Simulation summary

Formula	Space group	Case	Functional	Remark	Result	experimental value
Y₂Ag₂Ga	Cmmm	-	MACE-MPA-0 (machine-learned potential)	-	K_0 62 GPa	-
AgNCO	P2₁/m	-4.5% uniaxial deformation along [100]	r2SCAN+D3(BJ)-ATM	-	strain energy per atom 2.750 meV per atom; axial stress under uniaxial loading (tensile positive) -1.500 GPa	-
Nb₂Mo₄RhPt	Pmmm	-	PET-OMat-S (machine-learned potential)	-	G_Hill 76.73 GPa; Young's modulus (Voigt–Reuss–Hill average) 207.1 GPa; Poisson's ratio (Voigt–Reuss–Hill average) 0.349; longitudinal sound speed in the polycrystalline material 5.449 km/s; transverse wave speed c_T in a polycrystalline solid 2.623 km/s; Debye temperature Θ_D from the average sound velocity 347.4 K	-
Na₂CuSbS₄	I4̄2m	-	DFT (PBEsol)	without LO-TO splitting	highest optical phonon frequency at Γ 338 cm^-1	-
SrLi2GeS2Se2	C2	-	MS0	-	theoretical minimum direct band gap 2.284 eV	-
TiTa₅Pt₂	P4̄m2	-	EAM (force field)	-	G_Hill 45.94 GPa; Young's modulus (Voigt–Reuss–Hill average) 126.2 GPa; second-order elastic constant C11 288.8 GPa; second-order elastic constant C12 105.7 GPa; second-order elastic constant C13 106.2 GPa; second-order elastic constant C33 286.7 GPa	-
LaMnCoP₂	I4̄m2	-	PET-OMat-S (machine-learned potential)	-	G_Hill 61.67 GPa; Young's modulus (Voigt–Reuss–Hill average) 156.6 GPa; second-order elastic constant C11 239.7 GPa; second-order elastic constant C12 84.42 GPa; second-order elastic constant C13 86.37 GPa; second-order elastic constant C33 109.8 GPa	-
Ag₂GeS₃	Cmc2₁	-	HSE06 hybrid DFT	-	average volume per atom 22.7 Å3/atom	volume 22.06 Å³/atom (diffraction)